First-principles data

monoclinic OsSbS in P2₁/c | PBEsol (remark: doubtful: two programs disagree under PBEsol) | formation enthalpy -0.33 eV atom⁻¹
stannite Cu₂HgGeTe₄ in I4̄2m | PBEsol | incompressibility 54 GPa
ScZn2 in P63/mmc, In substituting for Zn (6-fold site), 1 in 24 | HSE06 | electronic DOS in a window of about ±0.4 eV centered on the Fermi energy 0.584 states/eV per atom
hexagonal Au₂Ga₂Sb in P6₃/mmc, neutral Sb-on-Au antisite defect (Sb_{Au}), 30-atom host supercell | PBEsol | electronic DOS in a window of about ±0.4 eV centered on the Fermi energy 0.345 states/eV per atom
rhombohedral MgPd₄Sn₂ in R3̄m, Pt incorporated on the Pd sublattice (Pt_{Pd}) (5-fold site), 1 of 16 replaced | r2SCAN+rVV10 | substitutional energy 0.04 eV
orthorhombic Sn₃SiGe in Imma | optB86b-vdW (remark: doubtful: it includes the strain energy of another functional's geometry) | formation enthalpy 0.11 eV atom⁻¹
orthorhombic vanadium monoselenide in Cmcm, Co incorporated on the vanadium sublattice (Co_{V}), 1 of 16 replaced | LDA | computed energy of the lowest unoccupied state relative to the highest occupied state 0.000 eV
orthorhombic zirconium diselenide in Pca2₁ | PBEsol | CBM effective mass 1.25 m_e
Ag2CuSbS4 in I-42m, As substituting for S, 1 in 16 | PET-OMat-S (machine-learned potential) | substitutional energy 0.93 eV
beta-GaSe in P63/mmc, Ni substituting for Ga, 1 in 16 | LDA (remark: doubtful: the moment doesn't fit the electron count, so bands are partly filled on this k-mesh) | total spin magnetic moment of the cell 0.747 Bohr magnetons | largest local spin magnetic moment μ_spin 0.493 Bohr magnetons
Mg3Y3Cu2Ga in P-62m, (10-10) surface, 19.3 Å film | PBEsol | electronic DOS in a window of about ±0.2 eV centered on the Fermi energy 0.724 states/eV per atom
cotunnite PbCl2 in Pnma, (100) surface, 7.7 Å film | HSE06 | computed minimum vertical band gap 4.545 eV; vs experiment: PbCl2 (Pnma): band gap = 4.86 eV (probably a direct gap, at an unstated temperature, from optical spectra, on microcrystals embedded in NaCl)
La3CoAl3Sn2 in P-62m, (10-10) surface, 6.4 Å film | MACE-MPA-0 (machine-learned potential) | surface energy per unit area 0.76 J/m2
SiBiTe₃, neutral Te-on-Bi antisite defect (Te_{Bi}) in a sheet, 30-atom host supercell | PBEsol | work function 4.13 eV
rhombohedral Ag₂CuAl₂(112̄0) surface in R3m, 7.1-Å-thick slab | PBEsol | surface energy per unit area 1.21 J/m2
ZrVSb, (100) film, about 8 Å thick (on the ordered crystal's own axes) | PBEsol | electronic DOS in a window of about ±0.2 eV centered on the Fermi energy 0.770 states/eV per atom
K2BeGeTe4 in I-4, neutral Te vacancy, 32-atom cell, from the pure elements | vdW-DF-cx (remark: doubtful: it includes the strain energy of another functional's geometry) | defect formation energy 1.06 eV
monoclinic Hf₃TiTa₄Cr₄ in P2/m | r²SCAN | electronic DOS in a window of about ±0.4 eV centered on the Fermi energy 0.944 states/eV per atom | mixing energy relative to TiTaCr and HfTaCr in the Imma structure 6.006 meV atom⁻¹
trigonal SrCaAg₂As₂(112̄0) surface in P3̄m1, 11.1-Å-thick slab | HSE06 | computed minimum vertical band gap 0.524 eV
orthorhombic Ir₃Co in Pmmm, neutral Co-on-Ir antisite defect (Co_{Ir}) (next to 2 Co and 10 Ir), 32-atom host supercell | r2SCAN+rVV10 | electronic DOS in a window of about ±0.4 eV centered on the Fermi energy 0.986 states/eV per atom | spin polarization near the Fermi level -12.39 % | total spin magnetic moment of the cell 18.59 Bohr magnetons | largest local spin magnetic moment μ_spin 1.994 Bohr magnetons
monoclinic Pd₈Si₂P(110) surface in C2/m, 3.9-Å-thick slab | HSEsol | work function 4.70 eV
tetragonal Pu₂Rh₂In in P4/mbm | optB86b-vdW+SOC | electronic DOS in a window of about ±0.2 eV centered on the Fermi energy 2.422 states/eV per atom | largest local spin magnetic moment μ_spin 4.370 Bohr magnetons | maximum absolute site-resolved orbital moment m_orb 2.511 Bohr magnetons
HfZrNbN2 in R3m, B substituting for N (next to 3 Hf and 3 Zr), 7.14% B | PBEsol | electronic DOS in a window of about ±0.4 eV centered on the Fermi energy 0.377 states/eV per atom
L12 NbRu3 in Pm-3m | LDA | electronic DOS in a window of about ±0.4 eV centered on the Fermi energy 1.120 states/eV per atom
trigonal La₂Ir(101̄0) surface in P3̄m1, 14.6-Å-thick slab | r2SCAN+SOC | surface energy per unit area 0.91 J/m2
Ag2ZnBr4 in P-42m | GFN1-xTB (tight binding) | stiffness matrix element C33 22.10 GPa | stiffness matrix element C44 7.15 GPa | frequency of the highest optical mode at Γ in the computed cell 190.3 cm^-1 | Poisson's ratio (Voigt–Reuss–Hill average) 0.353 | longitudinal sound speed in the polycrystalline material 2.129 km/s | transverse elastic wave velocity in the polycrystal 1.015 km/s
tetragonal Sr₂Rh₄Sn₃Bi in P4̄m2, neutral vacancy on the Sn sublattice (V_{Sn}) (5-fold site), 30-atom host supercell | SOGGA | electronic DOS in a window of about ±0.4 eV centered on the Fermi energy 0.578 states/eV per atom
triclinic AuSe₆Br₂ in P1̄, neutral Se-on-Br antisite defect (Se_{Br}), 27-atom host supercell | LDA (remark: doubtful: the average over energy may be far from the value at the Fermi level itself, and can even change the other way) | electronic DOS in a window of about ±0.4 eV centered on the Fermi energy 0.347 states/eV per atom
tetragonal Ti₂WAl in P4/mmm, Zn incorporated on the Al sublattice (Zn_{Al}), 1 of 8 replaced | vdW-DF3-opt1 | electronic DOS in a window of about ±0.4 eV centered on the Fermi energy 0.711 states/eV per atom
rhombohedral Ba₃Y₄O₉ in R3, Sb incorporated on the Y sublattice (Sb_{Y}) (site 3 of 4), 1 of 8 replaced | DD-RSH-CAM | computed largest energy gap near the Fermi level 4.604 eV | computed energy of the lowest unoccupied state relative to the highest occupied state 4.604 eV; vs experiment: undoped Ba3Y4O9 (R3): band gap = 5.59 eV (powder, diffuse reflectance)
trigonal cobalt(II) fluorosulfate in P3̄, neutral native S interstitial (Sᵢ), 33-atom host supercell | rVV10 | computed energy of the lowest unoccupied state relative to the highest occupied state 0.767 eV
triclinic Bi₃Sb₃S₂Te₇ in P1, sheet, 1L nanosheet | r2SCAN+D3(BJ) (remark: doubtful) | valence band maximum below the vacuum level 5.32 eV